## copper, (001) slab, 10.9 Å film
DFT-LDA results
remark: doubtful: it includes the strain energy of another functional's geometry
surface energy σ: 1.93 J/m2
experimental value: Cu (fcc, Fm-3m): mean surface energy = 1.75 J/m²

## WMo2C3 (No. 187), (11-20) slab, 7.2 Å film
DFT-LDA results
surface energy σ: 4.07 J/m2

## GeSiO4 (No. 65), (010) slab, 9.2 Å film
GGA-PBE results
remark: doubtful: it includes the strain energy of another functional's geometry
surface energy σ: 1.00 J/m2

## TiSiTaC3 (No. 44), neutral C vacancy defect (next to 2 Si and 2 Ta), 30-atom cell, from the pure elements
PET-OMAD-S (machine-learned potential) results
defect formation energy: 1.34 eV

## iridium oxide (No. 136), F substituting for O, 1 in 16
r²SCAN results
a-axis lattice constant: 4.526 angstrom
unit-cell parameter c: 3.187 angstrom
⟨dNN⟩ (dopant site, 3-fold coordination): 2.087 angstrom
change in cell volume per atom: 1.106 %

## TlIn (No. 166)
PET-OMat-S (machine-learned potential) results
mean atomic volume: 29.0 Å³ per atom

## hafnium titanate (No. 11), (010) slab, 5.8 Å film
HSEsol results
calculated min. direct gap: 5.769 eV

## K4Br3Cl (No. 229)
r2SCAN+D4 results
harmonic average of the effective mass of holes over crystal directions: 1.095 m_0
energy relative to the composition-weighted average of KCl and KBr in their Pm-3m forms: 7.298 meV/atom

## cesium dihydrogen arsenate (No. 11)
MACE-MPA-0+D3(BJ) (machine-learned potential) results
formation energy: -1.58 eV per atom

## PTaC2 (R3m), (11-20) surface, 9.1 Å film
GGA-PBE results
electron work function: 3.73 eV

## Nb4W2TaMo3 (No. 38)
r²SCAN results
density of states N(E) averaged over approximately EF ± 0.4 eV: 0.669 states/eV per atom
energy relative to the composition-weighted average of Nb2WMo2 and Nb2WTa2 in their Fmm2 forms: -29.3 meV/atom

## Pb3C2Ge (No. 156)
WC results
density of states N(E) averaged over approximately EF ± 0.2 eV: 0.242 states/eV per atom

## W2Mo (No. 69)
GGA-PBEsol results
mean atomic volume: 15.6 Å³ per atom

## TiPdSi2 (No. 31), Al substituting for Si (next to 4 Pd, 4 Si and 3 Ti), 1 in 16
GGA-PBEsol results
ΔE_sub: -0.51 eV

## Cd2ZnS3 (No. 44), neutral Zn vacancy defect, 30-atom cell, from the pure elements
r2SCAN+D4 results
remark: doubtful: it includes the strain energy of another functional's geometry
defect formation energy: 4.82 eV

## 3R-tungsten disulfide (No. 160), 2D sheet, 2 layers
r2SCAN+D3(BJ)-ATM results
E_vac − E_CBM: 3.97 eV

## alpha-vanadium pentoxide (No. 59), (010) slab, 17.3 Å film
GGA-PBEsol results
mean nearest-neighbor separation: 1.696 angstrom
film thickness (nucleus to nucleus): 15.95 angstrom
shortest interatomic contact: 1.590 angstrom

## Al5P4As (No. 82), neutral Al interstitial, 40-atom cell, from the pure elements
PET-OMat-S+D3(BJ) (machine-learned potential) results
defect formation energy: 3.11 eV

## HfTiSn2S5Se3 (No. 6)
rev-vdW-DF2 results
density of states N(E) averaged over approximately EF ± 0.4 eV: 0.257 states/eV per atom
energy relative to the composition-weighted average of Ti2Sn2S5Se3 and Hf2Sn2S5Se3 in their Pm forms: -3.174 meV/atom

## NbWCr2N2 (No. 99), (110) slab, 8.5 Å film
DFT-LDA results
remark: doubtful
density of states N(E) averaged over approximately EF ± 0.2 eV: 0.694 states/eV per atom

## zinc-blende gallium nitride (No. 216)
Stillinger-Weber (force field) results
mean atomic volume: 11.5 Å³ per atom
experimental value: GaN (P63mc): volume = 11.52 Å³/atom (diffraction)

## MnCoFe4O8 (No. 216)
GGA-PBE results
largest atomic spin magnetic moment: 4.071 Bohr magnetons

## TaNbN (P3m1)
GGA-PBE results
density of states N(E) averaged over approximately EF ± 0.4 eV: 0.430 states/eV per atom

## tetradymite-type Sb2SeTe2 (R-3m), sheet, 2 layers
PET-OMAD-S+D3(BJ) (machine-learned potential) results
cleavage energy Ecl: 0.73 J/m2